DFT results

compound & symmetry & experiment & functional & average volume per atom [Å3/atom] \\
\hline
Cs2CdHfS4 & Fddd & - & r2SCAN+rVV10 & 33 \\
Sr$_{2}$MgRuO$_{6}$ & Fm-3m & - & r2SCAN & 12 \\
Ra$_{2}$CaUO$_{6}$ & C2/m & - & r2SCAN & 17 \\
Hg$_{3}$(AsO$_{4}$)$_{2}$ & P2$_{1}$/c & volume = 14.58 Å³/atom (298 K, diffraction) & r2SCAN & 15 \\
ScPd$_{8}$Ag$_{2}$ & C2/m & - & r2SCAN & 16 \\
LaCuAuSi$_{2}$ & I-4m2 & - & r2SCAN & 18 \\
MgZrPd$_{2}$Cu$_{2}$Al$_{2}$ & P-4m2 & - & r2SCAN & 15 \\
Y$_{8}$PtAg$_{2}$ & C2/m & - & r2SCAN & 28 \\
Cu3Ni2RhO6 & C2/m & - & r2SCAN+U & 11 \\
MnAuSn & F-43m & - & r2SCAN & 21 \\
BaRhIrAs$_{2}$ & I-4m2 & - & r2SCAN & 21 \\
ZrTaB$_{3}$ & Cmcm & - & r2SCAN & 11 \\